First-principles data

We ran r²SCAN on F12 Pd4 Rb3 (R-3m, no. 166) and found that its calculated band gap is 0.00 eV. When Be1 Cl1 H1 (Cmc2_1, no. 36) is calculated with HSE06 with spin-orbit coupling, the calculated band gap is 6.81 eV. We ran r²SCAN on PbTiO4 (I41md) and found that its calculated band gap is 1.52 eV. When Hg3 S4 Tl2 (C2/c, no. 15) is calculated with HSE06, the calculated band gap is 2.33 eV. Experimentally, Hg3 S4 Tl2 (C2/c) has an optical gap of 2.05 eV (at an unstated temperature). When HfTeO5 (C2/c) (start: r²SCAN) is calculated with GW (G0W0@r2SCAN), the calculated band gap is 4.64 eV. When Ge1 O8 Ti3 (Amm2, no. 38) is calculated with HSE06, the calculated band gap is 3.24 eV. When Ag2 Cd1 Se3 Si1 Te1 (Cm, no. 8) is calculated with r2SCANh, the calculated band gap is 1.23 eV. When CuAu-ordered Ga2AsP is calculated with G0W0 with spin-orbit coupling, the calculated band gap is 1.97 eV. In the lab, Ga2AsP (alloy, F-43m) shows a band gap of 2.0 eV (300 K). When In1 Li1 O8 W2 (C2/c, no. 15) is calculated with DD-r2SCANH with spin-orbit coupling, the calculated band gap is 5.49 eV. When Cu2 In2 S6 Si1 (Cc, no. 9) is calculated with HSE06, the calculated band gap is 1.69 eV. When Bi5 Fe2 O12 (C2/m, no. 12) is calculated with r2SCAN+U, the calculated band gap is 0.27 eV. We ran HSE06 on PbSi3O8 (P3221) and found that its calculated band gap is 3.81 eV.